First-principles data

vdW-DF3-opt2 run on Ba3ThSe7 (Imm2) finished: atomic volume = 31 Å³ per atom
AM05 run on stibnite Sb2S3 finished: atomic volume = 25 Å³ per atom [observed: volume 24.16 Å³/atom (diffraction)]
DFT-r2SCAN run on Cs2Hg3I8 (Cm) finished: atomic volume = 48 Å³ per atom [observed: volume 45.23 Å³/atom (294 K, diffraction)]
DFT (LDA) run on cubic La2O3 (Ia-3) finished: atomic volume = 18 Å³ per atom [observed: volume 18.62 Å³/atom (diffraction)]
PBE0 run on La10OSe14 (I4_1/acd, #142) finished: atomic volume = 27 Å³ per atom [observed: volume 26.70 Å³/atom (293 K, diffraction)]
B3LYP run on Lu5In3 (P63/mcm) finished: atomic volume = 28 Å³ per atom
DFT-PBE run on AsSeI (P2_1/c, #14) finished: atomic volume = 35 Å³ per atom [observed: volume 30.09 Å³/atom (diffraction)]
optB86b-vdW run on hexagonal MnPtGa (P63/mmc) finished: atomic volume = 15 Å³ per atom [observed: volume 15.08 Å³/atom (diffraction)]